First-principles data

ordered CuIn0.75Al0.25O2 (P2/m, monoclinic), at p = 2 GPa
functional: r²SCAN
unit-cell edge length a: 5.529 angstrom
unit-cell edge length b: 3.162 angstrom
c-axis lattice parameter: 11.65 angstrom
D_calc: 6.214 g/cc
nearest-neighbor distance averaged over all atoms: 1.900 angstrom
minimum first-shell distance around O: 1.833 angstrom

NbTa2C3 (C2/m, monoclinic), uniaxial [001] strain of +2.4%
functional: GGA-PBE
unit-cell edge length a: 16.37 angstrom
unit-cell edge length b: 3.150 angstrom
c-axis lattice parameter: 5.616 angstrom
D_calc: 11.96 g/cc
nearest-neighbor distance averaged over all atoms: 2.236 angstrom
minimum first-shell distance around Ta: 2.229 angstrom

Ni2HfSi2 (I4/mmm, tetragonal), biaxially strained by +1% in the (001) plane
functional: GGA-PBEsol
unit-cell edge length a: 3.748 angstrom
c-axis lattice parameter: 9.501 angstrom
D_calc: 8.761 g/cc
nearest-neighbor distance averaged over all atoms: 2.371 angstrom
minimum first-shell distance around Ni: 2.241 angstrom
maximum distance from Ni to its first-shell neighbors: 2.241 angstrom

Au2P3 (C2/m, monoclinic), uniaxial [010] strain of +1.6%
functional: GGA-PBEsol
unit-cell edge length a: 5.846 angstrom
unit-cell edge length b: 14.77 angstrom
c-axis lattice parameter: 4.632 angstrom
D_calc: 8.598 g/cc
nearest-neighbor distance averaged over all atoms: 2.267 angstrom
minimum first-shell distance around Au: 2.348 angstrom
experiment: Au2P3 (C2/m): a = 5.863, b = 14.439, c = 4.674 Å (X-ray diffraction, on the paper's own axes)

Sr2RuNbO6 (C2/m), +1.6% biaxial strain in the (001) plane
functional: GGA-PBEsol
unit-cell edge length a: 9.836 angstrom
unit-cell edge length b: 5.668 angstrom
c-axis lattice parameter: 5.580 angstrom
D_calc: 6.155 g/cc
nearest-neighbor distance averaged over all atoms: 2.109 angstrom
minimum first-shell distance around Sr: 2.603 angstrom

tetragonal Nb5Ge3, biaxially strained by +1% in the (001) plane
functional: r²SCAN
unit-cell edge length a: 6.749 angstrom
c-axis lattice parameter: 11.93 angstrom
D_calc: 8.341 g/cc
nearest-neighbor distance averaged over all atoms: 2.642 angstrom
minimum first-shell distance around Nb: 2.629 angstrom
maximum distance from Nb to its first-shell neighbors: 3.219 angstrom
experiment: unstrained Nb5Ge3 (W5Si3 type, I4/mcm): density = 8.55 g/cm³ (X-ray density); unstrained Nb5Ge3 (tetragonal, I4/mcm): a = 10.165, c = 5.135 Å (X-ray diffraction)

ordered W0.5Mo0.5Se0.75Te1.25 (Pm, monoclinic), biaxially strained by +0.75% in the (001) plane
functional: r2SCAN+D3(BJ)
unit-cell edge length a: 6.187 angstrom
unit-cell edge length b: 3.446 angstrom
c-axis lattice parameter: 13.63 angstrom
D_calc: 8.200 g/cc
nearest-neighbor distance averaged over all atoms: 2.651 angstrom
minimum first-shell distance around Mo: 2.529 angstrom

CuAgZr4 (C2/m, monoclinic)
functional: r²SCAN
unit-cell edge length a: 11.96 angstrom
unit-cell edge length b: 3.249 angstrom
c-axis lattice parameter: 6.528 angstrom
D_calc: 7.297 g/cc
nearest-neighbor distance averaged over all atoms: 2.911 angstrom
lattice angle β of the conventional cell: 105.7 deg

ordered RuGe0.25Si0.75 (R3, rhombohedral), biaxially strained by -1.5% in the (0001) plane
functional: r²SCAN
unit-cell edge length a: 6.585 angstrom
c-axis lattice parameter: 8.373 angstrom
D_calc: 8.891 g/cc
nearest-neighbor distance averaged over all atoms: 2.385 angstrom
minimum first-shell distance around Ge: 2.442 angstrom
maximum distance from Ge to its first-shell neighbors: 2.943 angstrom

MoTiN2 (P-3m1, trigonal), at p = 5 GPa
functional: GGA-PBEsol
unit-cell edge length a: 2.818 angstrom
c-axis lattice parameter: 5.510 angstrom
D_calc: 7.531 g/cc
nearest-neighbor distance averaged over all atoms: 2.118 angstrom
minimum first-shell distance around N: 2.103 angstrom
maximum distance from N to its first-shell neighbors: 2.161 angstrom

TiZr2Ba3O9 (P4/mmm, tetragonal)
functional: r²SCAN
unit-cell edge length a: 4.152 angstrom
c-axis lattice parameter: 12.37 angstrom
D_calc: 6.123 g/cc
nearest-neighbor distance averaged over all atoms: 2.210 angstrom

Sr2TiSnO6 (I4/m), +1% uniaxial strain along [001]
functional: GGA-PBE
unit-cell edge length a: 5.638 angstrom
c-axis lattice parameter: 8.198 angstrom
D_calc: 5.579 g/cc
nearest-neighbor distance averaged over all atoms: 2.120 angstrom
minimum first-shell distance around Sr: 2.631 angstrom
maximum distance from Sr to its first-shell neighbors: 3.109 angstrom